Computed values

Within BEEF-vdW, Sn3ZrS7Te (P3m1) (remark: doubtful: it relaxed to a cell whose proportions differ from the given one's by over 8%) is found to have a calculated electronic band gap of 0.00 eV.
trigonal ordered NaSe₀.₇₅S₀.₂₅ (P3m1, trigonal) was studied in PBEsol, where its calculated electronic band gap equals 0.58 eV.
trigonal Ti₂Sn₃S₁₀ (P3̄m1, trigonal) (same cell size and shape as Hf₂Sn₃S₁₀) was studied in PBEsol+DMFT, where its calculated electronic band gap equals 0.72 eV.
Within rVV10, monoclinic YInSb₂S₈ (C2/m, monoclinic) is found to have a calculated electronic band gap of 0.00 eV.
tetragonal Ta₂NiAu (P4mm, tetragonal) was studied in PBEsol, where its calculated electronic band gap equals 0.00 eV.
MgNiO2 (I41/amd) (-1% biaxial strain in the (001) plane) was studied in HSE06 (remark: not the ground state), where its calculated electronic band gap equals 3.42 eV.
Within HSE06, cubic ScZrRuCo (F4̄3m, cubic) (same cell size and shape as ScZrRuIr) is found to have a calculated electronic band gap of 0.00 eV.
monoclinic RbLiCd₃O₄ (Cm, monoclinic) (+0.5% uniaxial strain parallel to [010]) was studied in mTASK, where its calculated electronic band gap equals 2.24 eV.
trigonal NaCu₃Se₂ (P3̄m1, trigonal) was studied in evGW@r2SCAN, where its calculated electronic band gap equals 1.33 eV.
rhombohedral CsNa₂LaCl₆ (R3, rhombohedral) was studied in HSE06, where its calculated electronic band gap equals 6.53 eV.
scheelite ScVO₄ (under biaxial strain of -2% in the (110) plane) was studied in DD-RSH-CAM, where its calculated electronic band gap equals 4.75 eV. Experiment gives unstrained ScVO4 (I41/amd) an optical gap of 3.49 eV (77 K, lowest band of the luminescence excitation spectrum).
Within r2SCAN, tetragonal RbMgSb (P4/nmm, tetragonal) is found to have a calculated electronic band gap of 1.51 eV.
Within PBEsol, hexagonal TiPdGe (P6̄m2, hexagonal) is found to have a calculated electronic band gap of 0.00 eV.
Within OFR2, TiMoN2 (Pnnm) is found to have a calculated electronic band gap of 0.00 eV.
Within LDA (VWN), hexagonal Mo₂CSi (P6₃/mmc, hexagonal) is found to have a calculated electronic band gap of 0.00 eV.
ZnH2CdO2Cl2 (P3m1) was studied in DD-RSH-CAM, where its calculated electronic band gap equals 5.83 eV.